How well do first-principles methods describe Hg2P2O7·2H2O (P-1)?

Volume
- calculated, r2SCAN: 11.18 Å³/atom
- calculated, the RPA on the volume (on r²SCAN's orbitals): 11.11 Å³/atom
- calculated, r²SCAN+rVV10: 10.84 Å³/atom
- expt.: 11.19 Å³/atom (diffraction)